Formula & Symmetry & Case & Functional & Remark & Result & observed \\
\hline
GaCs$_{2}$AgF$_{6}$ & P$\bar{3}$m1 & - & PBEsol & - & lowest optical phonon at the zone centre (negative if imaginary) 43.74 cm⁻¹; mean electronic relative permittivity 2.307; long-wavelength refractive index (mean over directions) 1.519; birefringence (extraordinary less ordinary index) 0.034 & - \\
Al$_{3}$Cu & P2/c & - & PET-OMat-S (machine-learned potential) & - & formation energy -0.05 eV per atom & - \\
PtTiBa$_{2}$O$_{6}$ & Fm$\bar{3}$m & - & r2SCAN & - & formation energy -2.56 eV per atom & - \\
GeAs$_{4}$STe$_{6}$ & P$\bar{3}$m1 & - & BEEF-vdW & - & volume 28.5 Å³ per atom & - \\
Mg$_{4}$SrK & F$\bar{4}$3m & - & MACE-MPA-0 (machine-learned potential) & - & formation energy 0.04 eV per atom & - \\
TiSrSi$_{2}$O$_{7}$ & Cmcm & - & LDA & doubtful: it includes the strain energy of another functional's geometry & formation energy -3.24 eV per atom & - \\
Rh$_{4}$ScMg & F$\bar{4}$3m & - & r2SCAN & - & density 8.333 g/cm³; mean distance to the nearest neighbour 2.713 Å; lattice constant a 7.264 Å; mean distance from the Sc site to its 16 nearest neighbours 3.045 Å & - \\
PbSr$_{3}$Se$_{4}$ & P4/mmm & +1% biaxial strain in the (001) plane & r2SCAN & - & energy relative to the unstrained cell 2.204 meV/atom; mean in-plane stress, positive in tension 1.123 GPa & - \\
RbMgTlF4 & I4mm & - & optB88-vdW & - & volume 16.8 Å³ per atom & - \\
AlRbS$_{2}$ & C2/c & - & r2SCAN+D4 & - & mean electronic relative permittivity 3.280; long-wavelength refractive index (mean over directions) 1.811 & - \\
FeNiCu2 & P4mm & - & r2SCAN & without LO-TO splitting & highest zone-center phonon frequency 283 cm⁻¹ & - \\
alpha-GeTe & - & -2.4% biaxial strain in the (10-10) plane & r2SCAN & - & lattice constant c 10.76 Å; density 5.972 g/cm³; mean distance to the nearest neighbour 2.773 Å; shortest distance from Ge to its first shell of neighbours 2.773 Å; longest distance from Ge to its first shell of neighbours 3.354 Å & unstrained GeTe (R3m): a = 4.16, c = 10.677 Å (powder XRD); unstrained GeTe (rhombohedral, R3m): density = 6.19 g/cm³ \\
Mo4SiCN2 & Pmm2 & - & PBEsol & - & formation energy -0.22 eV per atom & - \\
Sc3Tl2InSe6 & C2/m & - & PBEsol & - & bulk modulus 49 GPa & - \\
Zr$_{3}$MgAs & Pm$\bar{3}$m & - & r2SCAN & - & formation energy -0.13 eV per atom & - \\
ordered Ga$_{1.5}$Al$_{0.5}$PBi & R3m & - & PBEsol & - & elastic constant C33 108.3 GPa; elastic constant C44 23.98 GPa; Poisson's ratio (Hill average) 0.296; longitudinal speed of sound in a polycrystal 3.949 km/s; transverse speed of sound in a polycrystal 2.126 km/s; elastic Debye temperature 239.6 K & - \\
Ni9InSb2 & P-3m1 & - & PET-OMat-S (machine-learned potential) & - & bulk modulus 166 GPa & - \\
PbCa$_{2}$I$_{6}$ & C2/m & - & rVV10 & - & calculated band gap 2.81 eV & - \\
cubic perovskite YbCsCl$_{3}$ & Pm$\bar{3}$m & +1.6% uniaxial strain along [110] & HSE06 & - & calculated band gap 3.14 eV & - \\
PtHfSSe$_{3}$ & P3m1 & at 3 GPa & r2SCAN+SOC & doubtful: the gap is so narrow that the bands may be crossed or inverted & calculated smallest direct gap 0.916 eV & - \\
ordered Hf$_{0.5}$Zr$_{0.5}$O$_{2}$ & P$\bar{4}$m2 & +1.5% shear strain between [001] and [110] & vdW-DF-cx & - & calculated band gap 4.13 eV & - \\
MnMgC$_{2}$O$_{6}$ & R$\bar{3}$ & -1% biaxial strain in the (10-10) plane & M08-SO & - & calculated band gap 9.17 eV & - \\
V$_{3}$Ta$_{2}$N$_{5}$ & P$\bar{6}$m2 & - & PBEsol & - & lowest optical phonon at the zone centre (negative if imaginary) 96.22 cm⁻¹ & - \\
CuRhZn$_{2}$ & P4mm & - & PET-OMat-S (machine-learned potential) & without LO-TO splitting & highest zone-center phonon frequency 209 cm⁻¹ & - \\
GaAl$_{2}$In$_{3}$P$_{6}$ & C2/m & - & r2SCAN & - & bulk modulus 93 GPa & - \\
Al$_{4}$Li$_{3}$Sr$_{2}$Si & P$\bar{4}$m2 & - & PBEsol & - & formation energy -0.14 eV per atom & - \\
Ba$_{2}$TlRbCl$_{6}$ & R3 & - & HSE06 & - & bulk modulus 17 GPa & - \\
ordered BeBr$_{1.5}$I$_{0.5}$ & Cm & - & HSE06+D3 & - & lowest optical phonon at the zone centre (negative if imaginary) 32.92 cm⁻¹ & - \\
BaSr2Mg & P4mm & - & OFR2 & doubtful: it includes the strain energy of another functional's geometry & formation energy -0.03 eV per atom & - \\
zinc-blende SrTe & - & - & r2SCANh & doubtful: it includes the strain energy of another functional's geometry & energy relative to the rocksalt structure 326.3 meV/atom & - \\
AlWTi$_{2}$ & P4/mmm & - & PBEsol+DMFT & - & largest lasting moment of a d shell in the paramagnet 0.106 μB; largest instantaneous moment of a d shell 1.613 μB; mass enhancement of the quasiparticles 1.093 & - \\
Ga$_{2}$B$_{2}$P$_{3}$Sb & R3m & on the lattice of Al2B2P3Sb & r2SCAN & - & mean distance to the nearest neighbour 2.128 Å; mean distance from the Ga site to its first shell of neighbours 2.309 Å & - \\